Calculated properties

Na₂TlW₂Mo₂O₁₂ (Cm) / DFT (r2SCAN) / volume 14.7 Å³ per atom
Mo4RuSi3 (I4/mcm) / DFT (r2SCAN) / volume 14.0 Å³ per atom
4Hb-TaS₂ (P6₃/mmc) / optB86b-vdW / volume 19.0 Å³ per atom [observed: TaS2 (Fmm2): volume = 35.06 Å³/atom (diffraction)]
AgAuICl (Cc) / HSEsol / volume 31.0 Å³ per atom
CaV₂O₄ (P2₁/c) / r2SCAN+U / volume 10.6 Å³ per atom [observed: CaV2O4 (Pnma): volume = 10.54 Å³/atom (diffraction)]
NiSiO₃ (C2/c) / r2SCAN+U / volume 10.7 Å³ per atom
BaS₉ (C2) / DFT (r2SCAN) / volume 29.8 Å³ per atom
stibnite (Sb₂S₃) / r2SCAN+rVV10 / volume 24.7 Å³ per atom [observed: volume = 24.36 Å³/atom (diffraction)]
Cu₂SnBi₆ (R-3m) / r2SCAN+rVV10 / volume 30.0 Å³ per atom
Ir₂OsTe₆ (Pnma) / DFT (r2SCAN) / volume 24.3 Å³ per atom
MgZnSc3SbS8 (P21/m) / hybrid DFT (HSE06) / volume 21.9 Å³ per atom
Ba₂SiSb₄ (P-1) / DFT (r2SCAN) / volume 34.5 Å³ per atom
PClF₄ (Cmcm) / r2SCAN+rVV10 / volume 15.9 Å³ per atom
PbBi₄Nb₂O₁₁Te (Pmc2₁) / DFT (r2SCAN) / volume 15.8 Å³ per atom
LiC₆ (Cmmm) / DFT (r2SCAN) / volume 8.2 Å³ per atom
CaOs4B4 (P42/n) / DFT (r2SCAN) / volume 12.6 Å³ per atom
TbBO₃ (R-3c) / DFT (r2SCAN) / volume 12.1 Å³ per atom
SiBC₂ (F-43m) / DFT (r2SCAN) / volume 15.2 Å³ per atom
Li₃Ag₂F₄ (P3m1) / DFT (r2SCAN) / volume 11.7 Å³ per atom
Sr2La2HgZnTl2 (P-4m2) / DFT (r2SCAN) / volume 30.8 Å³ per atom
Ra₂HgSn (Amm2) / DFT (r2SCAN) / volume 42.5 Å³ per atom
Mg₆AgZn₃ (P6₃mc) / DFT (r2SCAN) / volume 19.3 Å³ per atom
Tl4PbTeBr8 (I-4) / r2SCAN+rVV10 / volume 31.8 Å³ per atom
Zr₆NbN₈ (Cmmm) / DFT (r2SCAN) / volume 12.4 Å³ per atom
Mg₁₅CoO₁₆ (R-3m) / r2SCAN+U / volume 9.3 Å³ per atom
Hf3Ti7O20 (P2/c) / hybrid DFT (HSE06) / volume 10.6 Å³ per atom
CsSnSb (Pnma) / DFT (r2SCAN) / volume 47.2 Å³ per atom
GeSi7O16 (Cmmm) / hybrid DFT (HSE06) / volume 7.9 Å³ per atom
Bi6ThO12 (P1) / r2SCANh / volume 15.9 Å³ per atom
AgTa₃O₈ (Ibam) / hybrid DFT (HSE06) / volume 11.1 Å³ per atom
TmY₇Ac₈O₂₄ (P1) / DFT (r2SCAN) / volume 16.2 Å³ per atom
Ag₆SF₂ (P-31c), no spin / DFT (r2SCAN) / volume 16.8 Å³ per atom